First-principles data

formula; space group; system; method; remark; result; expt.
La2Rh3Ni intermetallic; R-3m; -; DFT (PBEsol); -; resistivity at 300 K 30 μΩ cm; -
titanium niobium ruthenium nitride (TiNb2RuN2); Imm2; on the lattice of TiMo2RuN2; MS-PBEl; -; calculated band gap 0.0 eV; -
WZ indium arsenide; -; -; vdW-DF2; -; volume 32 Å³/atom; InAs (F-43m): volume = 27.79 Å³/atom (diffraction)
MoAs2; C2/m; +4.5% uniaxial strain along [001]; DFT (LDA); -; lowest optical phonon at the zone centre (negative if imaginary) 129.4 cm⁻¹; -
LuHfNO2; I2_12_12_1; -; hybrid DFT (HSE06); -; "density 10.40 g/cm³; mean distance to the nearest neighbour 2.120 Å; lattice constant a 5.557 Å; lattice constant b 5.731 Å; lattice constant c 8.008 Å; mean distance from the Lu site to its 5 nearest neighbours 2.286 Å"; -
CrLi8 intermetallic; I4/mmm; -; MACE-MPA-0 (machine-learned potential); doubtful: it relaxed to a cell whose proportions differ from the given one's by over 8%; formation energy 0.2 eV/atom; -
ordered CaS0.8Se0.2; I4/mmm; -; PET-OMAD-S (machine-learned potential); -; formation energy -2.2 eV/atom; -
ordered SrS0.75Se0.25; Pm-3m; -; EV93; -; "mean electronic relative permittivity 4.390; long-wavelength refractive index (mean over directions) 2.095; birefringence (extraordinary less ordinary index) 0.000"; -